[GGA-PBEsol] rhombohedral VCl3 in R-3, no. 148: spin magnetic moment of V = 1.66 Bohr magnetons
[BLYP] hexagonal Ce2O3: volume = 16.3 Å^3/atom; vs experiment: Ce2O3 (P321): volume = 15.80 Å³/atom (diffraction)
[vdW-DF3-opt2] V2GeC MAX phase: C33 = 287 GPa, C44 = 155 GPa, C66 = 84.7 GPa
[HSE] orthorhombic CsOH in Cmc21, no. 36: a-axis length = 4.398 Å, cell parameter along the b axis = 11.678 Å, lattice constant c = 4.512 Å